First-principles data

Within PBEsol, BaSb2Te (P4/mmm) is found to have a volume of 30 Å^3/atom.
InBF4 (Cmcm) was studied in r2SCAN+rVV10, where its volume equals 15 Å^3/atom. Experimentally, InBF4 (Pnma) has a volume of 16.09 Å³/atom (diffraction).
Re3B4C (P-6m2) was studied in LDA, where its absorption length at 30.4 nm (TDDFT) equals 39.4 nm, its absorption length at 58.4 nm (TDDFT) equals 5.0 nm, its reflectivity at 30.4 nm (TDDFT) equals 0.83 % and its reflectivity at 58.4 nm (TDDFT) equals 45.4 %.
Within r2SCAN, LiMg2Si (Fm-3m) is found to have a formation energy of 0.0 eV per atom.
BeSiF6 (R-3) was studied in r2SCAN+rVV10 (remark: without LO-TO splitting), where its ω_max(Γ) equals 746 cm-1.
Within r2SCAN+rVV10 with independent particles and HSE06's gap, at long wavelengths, CaB2O4 (Pbcn) is found to have a long-wavelength birefringence in the independent-particle approximation of 0.103 and a long-wavelength refractive index (IPA) of 1.64.
Nb2FeH2 (I4/mmm) was studied in r2SCAN, where its calculated E_g equals 0.0 eV.
Y2NbRu3 (P4/mmm) was studied in linear response in PBEsol, where its electron-phonon coupling strength equals 0.14.